Calculated properties

Cr2TiTe2Se2 in P2_1/m, No. 11, superlattice period 2 + 2 | DFT (r2SCAN) | electronic density of states near the Fermi level (within about 0.4 eV): 0.316 states/eV per atom | spin polarization ratio near the Fermi energy: 90.78 % | highest spin moment of any atom: 3.571 μB
CoCu2 in Cmcm, No. 63 | SCAN+rVV10 | net magnetic moment μ: 0.61 μB/atom
Ni2CuSn in Amm2, No. 38 | PET-OMat-S (machine-learned potential) | cell volume per atom: 13.3 Å^3/atom; vs observed: Ni2CuSn (Fm-3m): volume = 13.05 Å³/atom (diffraction)
InGaBiAs in Pmm2, No. 25, superlattice period 1 + 1 | WC | electronic density of states near the Fermi level (within about 0.4 eV): 0.136 states/eV per atom
AgCuCdSnSe4 in I-4 | SG4 (remark: doubtful: it includes the strain energy of another functional's geometry) | formation energy: -0.28 eV/atom
AgRuRh2Co2 in Pm, No. 6, superlattice period 2 + 2 | PET-OMat-S (machine-learned potential) | G_H: 75.79 GPa | aggregate Young's modulus Y (VRH): 195.9 GPa | ν_VRH: 0.292 | polycrystalline longitudinal elastic wave velocity v_l: 4.909 km s⁻¹ | shear sound speed (polycrystalline): 2.659 km s⁻¹ | Debye temperature from elastic constants: 368.7 K
Ru3Co2Ni in P3m1, No. 156 | DFT (r2SCAN) | net magnetic moment μ: 0.71 μB/atom
AgAuF4 in Pmmm, 1 + 1 superlattice | DFT (LDA) | cell volume per atom: 13.7 Å^3/atom; vs observed: AgAuF4 (I4/mcm): volume = 15.12 Å³/atom (diffraction)
MnRh in Pm-3m, No. 221 | BLYP | electronic density of states near the Fermi level (within about 0.4 eV): 0.771 states/eV per atom | spin polarization ratio near the Fermi energy: 68.00 % | highest spin moment of any atom: 3.374 μB; vs observed: MnRh (tetragonal CuAu (L1_0) type, P4/mmm): ordered moment = 2.3 μB (for Mn, 77 K, neutron diffraction)
Ba2CuZn4Ge3 in P-4m2, No. 115 | PET-OMAD-S (machine-learned potential) | stiffness matrix element C11: 101.1 GPa | stiffness matrix element C12: 24.93 GPa | stiffness matrix element C13: 47.14 GPa | stiffness matrix element C33: 87.54 GPa | stiffness matrix element C44: -85.34 GPa | highest zone-center phonon frequency of the computed cell: 194.1 1/cm
Hf2CrCd in P4/mmm, No. 123 | MACE-MPA-0 (machine-learned potential) | cell volume per atom: 19.2 Å^3/atom
ordered Cd0.5Hg0.5Te in P4/mmm, No. 123, superlattice period 3 + 3 | hybrid DFT (HSE06) | electronic density of states near the Fermi level (within about 0.4 eV): 0.397 states/eV per atom
ordered NbSe0.5S0.5 in Pmm2, No. 25, superlattice period 1 + 1 | DFT (r2SCAN) | electronic density of states near the Fermi level (within about 0.4 eV): 0.574 states/eV per atom
Cs2PdBiSb in Amm2, No. 38, superlattice period 1 + 1 | DFT-PBEsol | m_e*: 0.25 mₑ
NaLiTa2O6 in R3, No. 146, superlattice period 2 + 2 | SevenNet-l3i5 (machine-learned potential) | formation energy: -2.66 eV/atom
BeCd2SSe2 in Imm2, No. 44 | GW (G0W0@HSE06) | theoretical E_g: 2.39 eV